{"formula": "Cu2HgSnTe4", "sg": "I-42m", "case": "+2.4% uniaxial strain along [001]", "xc": "r2SCAN", "unit-cell edge length a [Å]": 6.203, "unit-cell edge length c [Å]": 12.66, "mass density [g/cm3]": 6.521, "mean NN distance [Å]": 2.648, "shortest Sn–neighbor distance in the first coordination shell [Å]": 2.817, "longest Sn bond length in the first coordination shell [Å]": 2.817, "expt.": "unstrained Cu2HgSnTe4 (tetragonal, I-42m): a = 6.191 Å, density = 6.66 g/cm³ (directly measured density)"}
{"formula": "AlO₃Ti", "sg": "R3̄, #148", "case": "(0001) plane strained biaxially by +1.5%", "xc": "r2SCAN", "unit-cell edge length a [Å]": 4.971, "unit-cell edge length c [Å]": 13.62, "mass density [g/cm3]": 4.199, "mean NN distance [Å]": 1.900, "shortest Al–neighbor distance in the first coordination shell [Å]": 1.868, "longest Al bond length in the first coordination shell [Å]": 1.992}
{"formula": "GaIr₃La₂Si₄", "sg": "P4̄m2, #115", "xc": "r2SCAN", "unit-cell edge length a [Å]": 4.238, "unit-cell edge length c [Å]": 10.02, "mass density [g/cm3]": 9.562, "mean NN distance [Å]": 2.599, "shortest La–neighbor distance in the first coordination shell [Å]": 3.209, "longest La bond length in the first coordination shell [Å]": 3.316}
{"formula": "Fe₅MnNi₂", "sg": "I4/mmm, #139", "xc": "r2SCAN", "unit-cell edge length a [Å]": 5.675, "unit-cell edge length c [Å]": 5.859, "mass density [g/cm3]": 7.948, "mean NN distance [Å]": 2.484}
{"formula": "SiH2F2", "sg": "C2/c", "xc": "r2SCAN+D3(BJ)", "remark": "doubtful", "unit-cell edge length a [Å]": 8.519}
{"formula": "Ir₃Si₂", "sg": "P3̄m1, #164", "case": "(0001) plane strained biaxially by +2%", "xc": "r2SCAN", "unit-cell edge length a [Å]": 4.065, "unit-cell edge length c [Å]": 5.027, "mass density [g/cm3]": 14.61, "mean NN distance [Å]": 2.432, "shortest Si–neighbor distance in the first coordination shell [Å]": 2.403, "longest Si bond length in the first coordination shell [Å]": 2.624, "expt.": "unstrained Ir3Si2 (hexagonal, P63/mmc): density = 15.22 g/cm³"}
{"formula": "CH6F6N3P", "sg": "R-3m", "xc": "HSE06+D3", "unit-cell edge length a [Å]": 8.243, "unit-cell edge length c [Å]": 16.08, "mass density [g/cm3]": 2.160, "mean NN distance [Å]": 1.274, "expt.": "a = 8.294, c = 17.031 Å (diffraction)"}
{"formula": "MoSeTe", "sg": "Cm", "case": "-0.5% biaxial strain in the (100) plane", "xc": "r2SCAN+rVV10", "unit-cell edge length a [Å]": 28.14, "lattice constant b [Å]": 3.407, "unit-cell edge length c [Å]": 5.896, "mass density [g/cm3]": 7.248, "mean NN distance [Å]": 2.594, "shortest Te–neighbor distance in the first coordination shell [Å]": 2.702}
{"formula": "Mo4Rh8Co3Ni", "sg": "Cm", "case": "+2% biaxial strain in the (010) plane", "xc": "PBEsol", "unit-cell edge length a [Å]": 10.86, "lattice constant b [Å]": 8.336, "unit-cell edge length c [Å]": 5.466, "mass density [g/cm3]": 11.19, "mean NN distance [Å]": 2.590, "shortest Mo–neighbor distance in the first coordination shell [Å]": 2.568}
{"formula": "CoNi2", "sg": "C2/m", "case": "-2% uniaxial strain along [010]", "xc": "PBEsol", "unit-cell edge length a [Å]": 7.778, "lattice constant b [Å]": 3.390, "unit-cell edge length c [Å]": 4.931, "mass density [g/cm3]": 9.469, "mean NN distance [Å]": 2.416, "shortest Ni–neighbor distance in the first coordination shell [Å]": 2.413}
{"formula": "AlB₂Fe₂", "sg": "Cmmm, #65", "xc": "r2SCAN", "unit-cell edge length a [Å]": 2.892, "lattice constant b [Å]": 10.94, "unit-cell edge length c [Å]": 2.865, "mass density [g/cm3]": 5.875, "mean NN distance [Å]": 2.000, "shortest B–neighbor distance in the first coordination shell [Å]": 1.740, "expt.": "a = 2.924, b = 11.033, c = 2.87 Å (polycrystal, on the paper's own axes)"}
{"formula": "Ge₂N₂O", "sg": "Imm2, #44", "case": "(100) plane strained biaxially by +2%", "xc": "PBEsol", "unit-cell edge length a [Å]": 3.062, "lattice constant b [Å]": 9.416, "unit-cell edge length c [Å]": 4.976, "mass density [g/cm3]": 4.381, "mean NN distance [Å]": 1.797, "shortest O–neighbor distance in the first coordination shell [Å]": 1.773}
{"formula": "O₈P₂RbTa", "sg": "C2/m, #12", "case": "ε_[001] = +1%, uniaxial", "xc": "HSE06", "unit-cell edge length a [Å]": 8.764, "lattice constant b [Å]": 5.216, "unit-cell edge length c [Å]": 8.677, "mass density [g/cm3]": 3.823, "mean NN distance [Å]": 1.683, "shortest Ta–neighbor distance in the first coordination shell [Å]": 1.935}
{"formula": "InNb₂O₆", "sg": "C2/m, #12", "case": "at p = 4 GPa", "xc": "r2SCAN", "unit-cell edge length a [Å]": 9.943, "lattice constant b [Å]": 3.771, "unit-cell edge length c [Å]": 6.911, "mass density [g/cm3]": 5.684, "mean NN distance [Å]": 1.924, "shortest Nb–neighbor distance in the first coordination shell [Å]": 1.870}
{"formula": "Ru₃W", "sg": "Imm2, #44", "case": "ε_[001] = -4.5%, uniaxial", "xc": "r2SCAN", "unit-cell edge length a [Å]": 2.800, "lattice constant b [Å]": 8.757, "unit-cell edge length c [Å]": 4.528, "mass density [g/cm3]": 14.57, "mean NN distance [Å]": 2.658, "shortest Ru–neighbor distance in the first coordination shell [Å]": 2.654}
{"formula": "GeSi₅", "sg": "C222, #21", "case": "(001) plane strained biaxially by +1.5%", "xc": "HSE06", "unit-cell edge length a [Å]": 5.550, "lattice constant b [Å]": 16.65, "unit-cell edge length c [Å]": 5.408, "mass density [g/cm3]": 2.831, "mean NN distance [Å]": 2.376, "shortest Ge–neighbor distance in the first coordination shell [Å]": 2.407}